First-principles data

PBE0 run on LuCd4O(BO3)3 [Cm] finished: volume = 11.8 Å³/atom; vs measured: volume = 11.77 Å³/atom (293 K, diffraction)
hybrid DFT (HSE06) run on BiTaO4 [Pnna] finished: volume = 13.9 Å³/atom; vs measured: volume = 13.72 Å³/atom (diffraction)